Computed values

We ran r2SCAN+D3(BJ) on the (010) surface plane of orthorhombic Al2As2InSb (Imm2) (d_slab = 4.2 Å) and found that its VBM depth below vacuum is 4.9 eV.
We ran revPBE+D3(BJ) on the (11-20) surface of Cd2SSe (P3m1) (4.3 Å film) and found that its VBM depth below vacuum is 5.9 eV.
We ran PBE+D3(BJ) on an ultrathin sheet of rhombohedral In2SSe (R3m) (4-layer) (remark: doubtful) and found that its VBM depth below vacuum is 5.9 eV.
When a thin (11-20)-oriented layer of InN2Sc (thickness: approx. 7 Å) is calculated with PW91, the VBM depth below vacuum is 4.6 eV.
When the (100) surface plane of orthorhombic GaIn4P5 (Imm2) (d_slab = 8.2 Å) is calculated with PBEsol+D3(BJ), the VBM depth below vacuum is 5.3 eV.
In the lab, O2Si (amorphous) shows an ionisation energy of 9.4 eV. We ran HSEsol on the (0001) surface plane of quartz (O2Si) (P3121) (d_slab = 9.1 Å) and found that its VBM depth below vacuum is 9.7 eV.
We ran PBEsol on the (100) surface plane of monoclinic Mg5O6Zn (C2/m) (d_slab = 12.8 Å) and found that its VBM depth below vacuum is 5.2 eV.
We ran optB88-vdW on the (110) surface plane of tetragonal CdMgTe2 (I-42d) (d_slab = 6.9 Å) and found that its VBM depth below vacuum is 5.6 eV.
We ran HSE06@PBE on a sheet of WSSe (R3m) (1 layer) (remark: doubtful) and found that its VBM depth below vacuum is 6.0 eV.
Measurements on MgO (Fm-3m) find an ionisation energy of 6.7 eV (MIES). When the (10-10) surface plane of wurtzite MgO (P63mc) (d_slab = 11.4 Å) is calculated with HSE06@PBE, the VBM depth below vacuum is 6.7 eV.
In experiments on SnSe (orthorhombic (GeS-type, Pnma)), the ionisation energy is 4.92 eV ((100) face, XPS secondary cut-off). When the (110) surface of rock-salt SnSe (Fm-3m) (12.6 Å film) is calculated with PBEsol, the VBM depth below vacuum is 4.4 eV.
When the (11-20) surface of Hg2Mg3S4Se (R3m) (4.1 Å film) is calculated with RPBE, the VBM depth below vacuum is 5.7 eV.
When the (10-11) surface of InGaO3 (R-3) (8.6 Å film) is calculated with PBE, the VBM depth below vacuum is 6.4 eV.
We ran r2SCAN+D3(BJ) on an ultrathin sheet of monoclinic S6Sn2Zr (C2/m) (layer count 1) and found that its VBM depth below vacuum is 7.0 eV.
When the (11-20) surface plane of rhombohedral Cs2O (R-3m) (d_slab = 4.3 Å) is calculated with r²SCAN, the VBM depth below vacuum is 2.0 eV.
When the (100) surface plane of tetragonal BaCdFSb (P4/nmm) (d_slab = 4.6 Å) is calculated with rev-vdW-DF2, the VBM depth below vacuum is 3.9 eV.
We ran PBEsol on the (001) surface plane of orthorhombic AsCa3N (Pnma) (d_slab = 6.6 Å) and found that its VBM depth below vacuum is 2.2 eV.
When the (11-20) surface plane of trigonal CdMgSSe (P3m1) (d_slab = 4.2 Å) is calculated with PBE, the VBM depth below vacuum is 6.3 eV.
When an ultrathin sheet of molybdomenite (O3PbSe) (2-layer) is calculated with rVV10, the VBM depth below vacuum is 6.0 eV.
When the (11-20) surface plane of trigonal CdHgTe2 (P3m1) (d_slab = 11.5 Å) is calculated with PBEsol, the VBM depth below vacuum is 5.1 eV.
When the (10-10) surface plane of hexagonal diamond Si (H-capped slab of thickness 10.0 Å) is calculated with PBE, the VBM depth below vacuum is 4.6 eV.
When the (100) surface plane of monoclinic As3Ga5Sb2 (C2) (d_slab = 14.1 Å) is calculated with PBE, the VBM depth below vacuum is 4.4 eV.
We ran PBE on the (0001) surface plane of hexagonal Mo3Te3Tl (P63/m) (d_slab = 9.1 Å) and found that its VBM depth below vacuum is 4.5 eV.
When an ultrathin sheet of monoclinic CdCl4Zn (P2/m) (layer count 1) is calculated with PBE0@PBE, the VBM depth below vacuum is 9.2 eV.